Simulation summary

LiGaS2 (lithium thiogallate) (P2_1)
functional: PBEsol+D3(BJ)
computed smallest direct gap: 2.378 eV
measured: LiGaS2 (Pna21): band gap 3.93 eV (300 K, optical absorption)

Pt2LiZn (P4/mmm)
functional: PBE
elastic constant C13: 115.2 GPa
elastic constant C33: 206.7 GPa
elastic constant C44: 78.22 GPa
Poisson's ratio (Hill average): 0.325
longitudinal speed of sound in a polycrystal: 3.868 km/s
transverse speed of sound in a polycrystal: 1.971 km/s

Au4PbSnP4 (Amm2)
functional: vdW-DF-cx
density of states at the Fermi level: 0.345 states/eV per atom

HfOS (hafnium oxysulfide) (P-4m2)
functional: HSE06@PBE
computed smallest direct gap: 3.126 eV

MnPt2Co (P3m1)
functional: PBEsol
remark: not the ground state; doubtful
density of states within about 0.2 eV of the Fermi level: 1.176 states/eV per atom
spin polarisation near the Fermi level: 11.18 %

Ca2TiSnO6 (Pmm2)
functional: PBE
lattice constant a: 3.952 Å
lattice constant b: 7.863 Å
lattice constant c: 4.206 Å
density: 4.355 g/cm³
mean distance to the nearest neighbour: 2.026 Å

NaBiOTe (P4/nmm)
functional: SevenNet-l3i5 (machine-learned potential)
volume: 23 Å³/atom

CaCr2SnO6 (C2)
functional: r2SCAN
largest spin moment on one atom: 2.930 μB

Cd3MgZn2O6 (P31m), +0.5% uniaxial deformation along [11-20]
functional: r²SCAN+D3(BJ)-ATM
volume: 14 Å³/atom

CdZnS2 (R3m)
functional: LDA+U
volume: 21 Å³/atom

Y2ScAlN4 (Cm)
functional: PBEsol
remark: without LO-TO splitting
highest zone-center phonon: 620 cm-1

cubic tantalum carbide
functional: PBEsol
bulk modulus: 345 GPa
measured: bulk modulus 330 GPa

rock-salt ZrC (Fm-3m)
functional: PBE
density of states within about 0.2 eV of the Fermi level: 0.154 states/eV per atom
mean Fermi velocity: 5.618 10⁵ m/s

Ca3NiReSe7 (I4mm)
functional: PBEsol
density: 5.585 g/cm³
mean distance to the nearest neighbour: 2.572 Å
lattice constant a: 4.124 Å
lattice constant c: 32.09 Å
mean distance from the Ni site to its 5 nearest neighbours: 2.346 Å

3C-silicon carbide (F-43m)
functional: GFN1-xTB (tight binding)
computed smallest direct gap: 3.830 eV
measured: smallest direct gap 6.0 eV (cubic, 300 K)

Zr3N2O3 (Cmcm), -0.5% uniaxial deformation along [001]
functional: PBEsol
longest distance from Zr to its first shell of neighbours: 2.299 Å
mean transverse strain: 0.121 %

Pb2HfSnO6 (P4mm)
functional: r2SCAN
electron effective mass: 0.35 m_e

GaAl2AsSb2 (P3m1), -2.25% biaxial strain in the (0001) plane, other dimensions held
functional: SevenNet-0 (machine-learned potential)
remark: without LO-TO splitting
highest zone-center phonon: 333 cm-1

Ge2BiSb3Te8, 2D sheet, strained +2.25% along both in-plane axes
functional: r2SCAN
remark: doubtful
ionization potential: 4.8 eV

W3GeSi5 (Fmm2), under 16 GPa pressure
functional: SCAN
remark: doubtful: the average over energy may be far from the value at the Fermi level itself, and can even change the other way
density of states within about 0.2 eV of the Fermi level: 0.064 states/eV per atom

MnFe2 (C2/m)
functional: PBEsol
remark: doubtful
density of states within about 0.4 eV of the Fermi level: 1.165 states/eV per atom
largest spin moment on one atom: 1.397 μB

MgCdZn3Se5 (R3m)
functional: PBE
formation energy: -0.8 eV/atom

MnFeNi (P3m1)
functional: PBEsol
volume: 10 Å³/atom

SiO2 (silica) (P6_322), under 6 GPa pressure
functional: Tersoff (force field)
lowest optical phonon at the zone centre (negative if imaginary): -223.5 cm⁻¹

TiPdSi4 (R-3m)
functional: PBEsol
density: 4.702 g/cm³
mean distance to the nearest neighbour: 2.464 Å
lattice constant a: 3.696 Å
lattice constant c: 23.88 Å
mean distance from the Pd site to its 8 nearest neighbours: 2.520 Å

Al2AsSb (P-4m2)
functional: r²SCAN+D3(BJ)
volume: 26 Å³/atom

NiI2 (nickel(II) iodide) (R-3m), under 3 GPa pressure
functional: LDA
remark: doubtful
volume: 24 Å³/atom

Ga3Al2P5 (R3m)
functional: r²SCAN+rVV10
computed smallest direct gap: 2.154 eV

PbSn4S5 (I4/mmm), same cell size and shape as PbSn4Se5
functional: HSE06
remark: doubtful: a control may not isolate what it is meant to, or may not be quite as described
computed smallest direct gap: 0.517 eV

SnP (tin monophosphide) (I4mm), under biaxial strain of -1% in the (001) plane
functional: PBEsol+D3(BJ)
computed band gap: 0.0 eV

HfTi5C3N3 (Cm)
functional: PET-MAD-S 1.6 (machine-learned potential)
volume: 10 Å³/atom

SrBiFeMnO6 (R3), -1.5% uniaxial deformation along [0001]
functional: PET-OMat-S (machine-learned potential)
energy relative to the unstrained cell: 1.702 meV/atom
uniaxial stress, positive in tension: -2.980 GPa